WMn2Sn (Fm-3m): calculated and measured properties

Lattice constant a: calculated: PBE 6.093 Å | measured: 6.317 Å (L21, 298 K)
Volume: calculated: r2SCAN 13.95 Å³/atom; PET-MAD-S 1.6 (machine-learned potential) 13.85 Å³/atom; PET-OMat-S (machine-learned potential) 14.16 Å³/atom; PBE 14.13 Å³/atom; LDA 13.41 Å³/atom | measured: 15.75 Å³/atom (diffraction)